Calculated properties

compound & symmetry & system & theory & remark & result & observed \\
\hline
Zr2V3Mn & #166 & - & r²SCAN & - & spin-wave stiffness 2240 meV Å²; exchange stiffness A 15 pJ/m & - \\
In(101) on a trigonal GeO2(10-10) substrate & - & - & r2SCAN+rVV10 & this method failed a lab check: work of separation & interfacial work of separation 0.97 J/m² & - \\
cubic hafnium pyrovanadate & #205 & hafnium-site niobium (Nb_Hf) & r2SCAN with HSE06 band edges & further charges may be stable & trap level E_t − E_v (1+/0) 3.40 eV; trap depth E_c − E_t (1+/0) 0.74 eV & - \\
AgNiIrF6 & P-31c & - & r2SCAN+U & - & V_zz(Ir) -3.50 ×10²¹ V/m²; asymmetry parameter of the electric field gradient at Ir 0.00; magnitude of the Ir quadrupole coupling constant 69.0 MHz; highest Ir NQR frequency 34.5 MHz & - \\
NbAs(001) on a CuAl2(110) substrate & - & - & r2SCAN+rVV10 & the work of separation and contact potential missed their lab checks & interfacial work of separation 1.77 J/m²; contact potential difference Φ(NbAs) − Φ(CuAl2) -0.03 eV & - \\
SrCuSeF & #129 & - & GW (G0W0@r2SCAN) & - & calculated direct band gap 2.84 eV; calculated E_g^SOC 2.80 eV; calculated lowest direct energy gap with spin–orbit effects 2.80 eV & SrCuSeF (P4/nmm): band gap 2.8 eV (film, UV-vis-NIR optical transmission), optical gap 2.8 eV (at an unstated temperature, by optical transmission, on a film) \\
La5AuSe8 & #82 & 197Au Mössbauer parameters & r2SCAN+rVV10 & - & quadrupole splitting ΔE_Q of Au 1.77 mm/s; V_zz(Au) 16.7 ×10²¹ V/m²; asymmetry parameter of the electric field gradient at Au 0.00 & - \\
TiCoPtCu & #47 & - & r²SCAN & The state that began with all its spins parallel has lost its moments, and lies 12 meV per spin above this order in r2SCAN, which is far less than parallel spins do in the model. So its spins don't follow the model, and none of these values can be relied on & Néel transition temperature 182 K; mean-field estimate of the ordering temperature 235 K; slowest spin-wave velocity v_sw 23 km s⁻¹ & - \\
Ga2P3O9F3 & P63/m & at 300 K & r²SCAN & - & four-phonon scattering as a percentage of all scattering of heat-carrying phonons 11; tunnelling contribution as a percentage of thermal conductivity 17 & - \\
I222 Ag2BaSnSe4(010) on Pnma PbBi2S4(100) & - & - & r2SCAN+rVV10 with HSE06 band edges & this method missed its lab check & conduction band offset of Ag2BaSnSe4 with respect to PbBi2S4 0.51 eV & - \\
Sr2AuNpS5 & Cmc21 & - & r²SCAN & - & V_zz(Au) -22.5 ×10²¹ V/m²; asymmetry parameter of the electric field gradient at Au 0.73; magnitude of the Au quadrupole coupling constant 297 MHz; highest Au NQR frequency 161 MHz & - \\
Cs2LiMn(CN)6 & #12 & - & r²SCAN & - & magnetic moment at the Mn site 1.63 Bohr magnetons & - \\
FeCo3B4 & #6 & - & r2SCAN with spin–orbit coupling & - & μ_orb of Fe (spins ∥ [1 0 0.34]) 0.028 Bohr magnetons; μ_orb of Fe (spins ∥ [−0.58 0 1]) 0.020 Bohr magnetons & - \\
CuAuZn2 & Pmmn & 197Au Mössbauer spectrum & r²SCAN & - & quadrupole splitting ΔE_Q of Au -0.27 mm/s; V_zz(Au) -2.53 ×10²¹ V/m²; asymmetry parameter of the electric field gradient at Au 0.05 & - \\
AuSn(0001) on a NbGe2(0001) substrate & - & - & r2SCAN+rVV10 & the work of separation and contact potential missed their lab checks & interfacial work of separation 1.86 J/m²; contact potential difference Φ(AuSn) − Φ(NbGe2) -0.27 eV & - \\
Ti6MnIn2 & #189 & - & r²SCAN & - & θ_CW -71 K & - \\